First-principles data

[r2SCAN+D3(BJ)-ATM] monoclinic Ca4GeN4 (space group P2_1/c, #14): effective mass of electrons = 0.38 m_0
[DFT (PBEsol)] SnGe2O6 (space group C2): theoretical density = 4.520 g/cm3, average nearest-neighbour interatomic distance = 1.775 Å, cell length a = 9.151 Å, lattice constant b = 4.929 Å, unit cell dimension c = 5.864 Å, conventional-cell β = 90.14 °
[DFT (PBEsol)] rhenium ditelluride (ReTe2), ultrathin sheet (remark: without LO-TO splitting): top zone-centre optical mode = 230 1/cm
[HSE06@PBE] cubic Ge5SiN8 (space group F-43m, #216), +1.5% uniaxial strain along [001]: theoretical lowest direct bandgap = 2.901 eV
[PET-OMat-S+D3(BJ) (machine-learned potential)] trigonal In3GaTeSe3 (space group P3m1, #156): mean atomic volume = 30 Å3/atom
[BLYP] rhombohedral HfSn3S8 (space group R-3m, #166): enthalpy of formation = -0.6 eV per atom
[DFT (PBE)] orthorhombic InAlAsSb (space group Pmm2, #25): lowest ω_opt(Γ) (< 0 if imaginary) = 66.07 1/cm
[HSE06@PBE] monoclinic LaP3O8 (space group Cm, #8): theoretical band gap Eg = 6.7 eV
[HSE06@PBE] α-salt of tartar: theoretical lowest direct bandgap = 5.339 eV
[SCAN] trigonal HfTi2W3N6 (space group P3m1, #156): density of states within about 0.4 eV of the Fermi energy = 0.349 states/eV per atom
[EAM (force field)] tetragonal TaCo2Al (space group P4/mmm, #123) (remark: doubtful: it relaxed to a cell whose proportions differ from the given one's by over 8%; without LO-TO splitting): top zone-centre optical mode = 284 1/cm
[DFT (PBEsol)] CuAgAl2Se4 (space group I-4), +2% biaxial strain in the (001) plane, other dimensions held: average nearest-neighbour interatomic distance = 2.461 Å, min. Cu–1NN distance = 2.456 Å, longest Cu bond length in the first coordination shell = 2.456 Å
[r2SCAN meta-GGA] orthorhombic lutetium orthotantalate (LuTaO4) (space group Cmmm, #65): mean atomic volume = 13 Å3/atom; vs experiment: LuTaO4 (P2/c): volume 11.92 Å³/atom (diffraction)
[DFT (PBEsol)] TiO2 (space group P42/nmc) (remark: without LO-TO splitting): top zone-centre optical mode = 674 1/cm; vs experiment: TiO2 (P42/mnm): highest zone-centre phonon 828 cm⁻¹ (300 K, polarised Raman)
[r2SCAN+D3(BJ)] bcc elemental sodium, at 4 GPa: theoretical band gap Eg = 0.0 eV; vs experiment: Na (bcc, Im-3m) at ambient pressure: band gap 0 eV (a metal, no gap)
[DFT (PBE)] Cr3MnSi4 (space group R3), +1.6% biaxial strain in the (0001) plane, other dimensions held (remark: doubtful): maximum spin magnetic moment on a single atom = 1.227 Bohr magnetons
[rigid-ion Morse (force field)] CoNiO2 (space group P2/m), -2.4% biaxial strain in the (001) plane (remark: doubtful: it relaxed to a cell whose proportions differ from the given one's by over 8%): strain energy per atom = 12.46 meV per atom, avg. in-plane stress (+ = tension) = -9.463 GPa
[r2SCAN+D3(BJ)] trigonal TaWS2Se2 (space group P3m1, #156), +1.2% biaxial strain in the (0001) plane: out-of-plane strain ε⊥ for the (0001) orientation = -0.341 %
[EAM (force field)] cubic AuCu2Ti (space group F-43m, #216): elastic constant C11 = 92.82 GPa, elastic constant C12 = 110.7 GPa, elastic constant C44 = 55.58 GPa
[DFT (PBEsol)] Pb2SSe, sheet, +4% uniaxial strain along a shortest lattice vector: in-plane transverse strain = -2.281 %
[DFT (PBEsol)] orthorhombic TiTaNbRu3 (space group Pmm2, #25), -2.25% biaxial strain in the (001) plane: mean atomic volume = 15 Å3/atom
[PBE+D3(BJ)] trigonal GeSnS3Se (space group P3m1, #156): mh* (harmonic average over directions) = 0.629 m_0
[PBE+U] monoclinic Pb3MnNb2O9 (space group Cm, #8): maximum spin magnetic moment on a single atom = 4.600 Bohr magnetons
[HSE06@PBE] monoclinic GeSi3O8 (space group C2, #5), +1% biaxial strain in the (001) plane, other dimensions held: theoretical lowest direct bandgap = 6.549 eV